Computed values

| formula | symmetry | system | functional | remark | result | expt. |
|---|---|---|---|---|---|---|
| ZrHfSi₂O₈ | I4̄m2 | biaxially strained by -1.5% in the (001) plane | MACE-MPA-0 (machine-learned potential) | without LO-TO splitting | top optical phonon 981 cm-1 | unstrained ZrHfSi2O8 (alloy, I41/amd): highest zone-centre phonon = 1014 cm⁻¹ (Raman spectroscopy) |
| CdHg2Zn3O6 | Cm | - | PET-OMat-S (machine-learned potential) | - | volume 14.9 Å³/atom | - |
| CuAu-ordered Ga₂PAs | - | biaxially strained by +2% in the (100) plane | PET-OMAD-S (machine-learned potential) | - | energy relative to the unstrained cell 7.794 meV/atom; mean in-plane stress, positive in tension 2.874 GPa | - |
| Sc₂CS | R3m | lattice parameters set to In₂CS values | PBEsol | - | lowest optical phonon at the zone centre (negative if imaginary) 67.13 cm⁻¹ | - |
| TaVC₂ | I4₁/amd | under uniaxial strain of +1% in the [100] direction | PET-OMat-S (machine-learned potential) | - | energy relative to the unstrained cell 1.643 meV/atom; uniaxial stress, positive in tension 5.115 GPa | - |
| Li₅NaAs₂ | P3m1 | - | PBEsol | - | density 2.466 g/cm³; mean distance to the nearest neighbour 2.601 Å; lattice constant a 4.430 Å; lattice constant c 8.223 Å; mean distance from the As site to its 11 nearest neighbours 2.778 Å | - |
| Ni₃Co₃Mn₂ | Pmm2 | +6.75% shear, axes [100] and [001] | PBE | - | density of states within about 0.2 eV of the Fermi level 1.453 states/eV per atom; spin polarisation near the Fermi level 20.15 %; largest spin moment on one atom 2.328 μB | - |
| 4H-ZnS | - | +1.6% biaxial strain parallel to (0001), zero out-of-plane strain | LDA | - | calculated smallest direct gap 1.954 eV | unstrained ZnS (4H, P63mc): band gap = 3.85 eV |
| Sn₄CuFe₆ | R3̄m | - | PBEsol | - | net moment 1.13 μB/atom | - |
| TiCo6Si6 | P6/mmm | - | PBE | doubtful: it includes the strain energy of another functional's geometry | energy of formation -0.53 eV/atom | - |
| L21 InAu₂Tm | - | - | PET-OMat-S (machine-learned potential) | - | volume 20.7 Å³/atom | volume = 20.14 Å³/atom (diffraction) |
| Sb2SeTe2 | - | sheet | PBE | - | electron affinity 4.23 eV | - |
| Sn₂STe | Pm | biaxially strained by +1.5% in the (010) plane | PET-OMAD-S (machine-learned potential) | - | volume 29.6 Å³/atom | - |
| NbTaN₂ | Pmma | - | LAK | - | density of states within about 0.2 eV of the Fermi level 0.146 states/eV per atom | - |
| AlPdRhFe | Pmmm | - | LDA | not the ground state | density of states within about 0.2 eV of the Fermi level 0.967 states/eV per atom; mean Fermi velocity 2.654 10⁵ m/s; spin polarisation near the Fermi level -62.86 %; largest spin moment on one atom 2.915 μB | - |
| CdCsCl₃ | R3̄m | - | PBEsol | - | density 3.975 g/cm³; mean distance to the nearest neighbour 2.821 Å; lattice constant a 7.338 Å; lattice constant c 28.36 Å; mean distance from the Cd site to its 6 nearest neighbours 2.615 Å | CdCsCl3 (P63/mmc): density = 3.96 g/cm³ (single crystal, measured density) |